HfO6Sr2Zr (P4/mmm, no. 123), at the lattice parameters of Ba2ZrHfO6
functional: DFT-PBE
remark: without LO-TO splitting
highest Γ-point phonon frequency: 757 cm-1

F2N2SiTi (Cmmm, no. 65)
functional: PBE+D3(BJ)
ρ: 3.581 g/cm^3
nearest-neighbor distance averaged over all atoms: 1.898 angstrom
length of lattice vector a: 6.244 angstrom
cell parameter along the c axis: 2.790 angstrom
Ti-site bond length averaged over the 6 nearest neighbours: 1.974 angstrom

cementite (iron carbide)
functional: DFT-PBE
DOS within ~0.4 eV of EF: 0.858 states/eV per atom
spin polarisation near the Fermi level: -19.65 %
highest spin moment of any atom: 2.001 μ_B

strontium titanate (P3m1, no. 156)
functional: MACE-MPA-0 (machine-learned potential)
mean atomic volume: 12.9 Å³ per atom
lab value: SrTiO3 (Pm-3m): volume = 11.91 Å³/atom (diffraction)

ordered Ge0.5Si0.5O2 (Imm2, no. 44)
functional: HSE06@PBE
computed Eg^dir: 6.168 eV

Cr2MoN4W (Pmm2, no. 25), (001)-plane biaxial strain: +1.5%
functional: DFT-PBE
net magnetization: 0.36 Bohr magnetons per atom

ReO3 (P6322), -3% biaxial strain in the (0001) plane
functional: DFT-PBEsol
remark: without LO-TO splitting
highest Γ-point phonon frequency: 945 cm-1

Fe4PtNi3 (C2/m), +1% biaxial strain in the (001) plane
functional: PET-OMat-S (machine-learned potential)
energy difference ΔE with respect to the unstrained lattice: 2.769 meV per atom
mean in-plane stress (negative in compression): 3.608 GPa